First-principles data

Compound & Symmetry & System & Functional & Remark & E$_{vac}$ − E$_{CBM}$ [eV] & expt. \\
\hline
CdTe$_2$Zn (11$\bar{2}$0) & P3m1, no. 156 & 13.3 Å thick layer & r2SCAN+D3(BJ) & - & 3.56 & - \\
AlN (10$\bar{1}$0) & - & 13.5 Å thick layer & PBE+D3(BJ) & - & 2.90 & AlN (wurtzite, P63mc): electron affinity = 1.9 eV (298 K) \\
(11-20)-oriented Ge3SSeTe surface & P3m1 & 6.0 Å thick film & DFT-LDA & - & 4.37 & - \\
SnO2 & P3221 & (0001) surface, 10.6 Å film & HSE06@PBE & - & 5.58 & SnO2 (P42/mnm): electron affinity = 4.8 eV \\
AlGaMgO4 & R3m & (11-20) surface, 6.3 Å film & SCAN & - & 3.51 & - \\
Cd$_3$MgO$_4$ (010) & Amm2, no. 38 & 13.0 Å thick layer & r2SCAN+D3(BJ) & - & 4.86 & - \\
AsGaInP (010) & Cm, no. 8 & 10.3 Å thick layer & GGA-PBE & - & 4.03 & - \\
rutile GeO$_2$ (100) & P4$_2$/mnm, no. 136 & 8.9 Å thick layer & HSE06@PBE & - & 5.88 & - \\
hexagonal BaCl$_2$ (10$\bar{1}$0) & - & 13.8 Å thick layer & GGA-PBEsol & - & 2.23 & - \\
As$_2$Ga$_3$InSb$_2$ (11$\bar{2}$0) & P3m1, no. 156 & 6.4 Å thick layer & GGA-PBE & - & 4.46 & - \\
BN & P-6m2 & sheet, 3 layers & r2SCAN+rVV10 & - & 1.02 & BN (cubic, F-43m): electron affinity = -0.3 eV \\
Al2O3 & R-3 & (11-20) surface, 7.2 Å film & GGA-PBEsol & - & 3.72 & Al2O3 (amorphous): electron affinity = 3 eV \\
O$_3$SSc$_4$Se$_2$ (100) & C2, no. 5 & 4.4 Å thick layer & r2SCAN+D3(BJ) & - & 3.45 & - \\
Ge$_2$S$_5$Sc$_2$ & P$\bar{3}$m1, no. 164 & isolated sheet, 2L & GGA-PBE & - & 5.05 & - \\
AlSb & - & (110) film, about 9 Å thick & HSE06@PBE & - & 3.81 & - \\
NaSbSeTe (11$\bar{2}$0) & R3m, no. 160 & 10.6 Å thick layer & GGA-PBEsol & - & 3.81 & - \\
Na2ClBr & R-3m & (11-20) surface, 15.9 Å film & HSE06@PBE & - & 1.64 & - \\
orthorhombic GeS & Pnma, no. 62 & isolated sheet, 3L & HSE & - & 3.24 & GeS (Pnma): electron affinity = 4.11 eV (photoemission ionisation energy minus band gap) \\
MgS$_3$Zn$_2$ (11$\bar{2}$0) & P3m1, no. 156 & 7.7 Å thick layer & PW91 & - & 3.44 & - \\
AsGa$_2$InP$_2$ (100) & Imm2, no. 44 & 6.1 Å thick layer & HSE06@PBE & - & 4.41 & - \\
Bi$_4$S$_3$Te$_3$ & C2/m, no. 12 & isolated sheet, 2L & PBE+D3(BJ) & - & 4.97 & - \\
KAgBr2 & P-3m1 & (10-10) surface, 3.7 Å film & PBE+D3 & - & 3.01 & - \\
WS2 & - & neutral S vacancy in a sheet, 36-atom cell & GGA-PBEsol & - & 4.42 & - \\
ilmenite-type MgGeO3 & R-3 & (0001) surface, 13.8 Å film & r²SCAN & - & 1.59 & - \\
3R-MoSSe & R3m, no. 160 & isolated sheet, layer count 1 & r2SCAN+rVV10 & doubtful & 4.43 & - \\
AlAs$_2$Ga$_2$P (11$\bar{2}$0) & P3m1, no. 156 & 6.0 Å thick layer & HSE06@PBE & - & 4.65 & - \\
AlN$_2$Sc (100) & C2/m, no. 12 & 13.1 Å thick layer & GGA-PBE & - & 2.97 & - \\
Li2PtF6 & P42/mnm & (001) surface, 4.6 Å film & HSE06@PBE & - & 3.65 & - \\
MgZn3O4 & P3m1 & (11-20) surface, 8.1 Å film & vdW-DF-C09 & - & 4.08 & - \\
A-type O$_3$Y$_2$ (11$\bar{2}$0) & - & 7.3 Å thick layer & HSE06@PBE & - & 1.39 & O3Y2 (Ia-3): electron affinity = 1.84 eV \\
Pb$_3$SeTe$_2$ (10$\bar{1}$0) & P$\bar{3}$m1, no. 164 & 15.8 Å thick layer & HSE06@PBE & - & 3.86 & - \\
N$_2$SiZn (11$\bar{2}$0) & R3m, no. 160 & 6.2 Å thick layer & PBEsol+D3(BJ) & - & 4.21 & - \\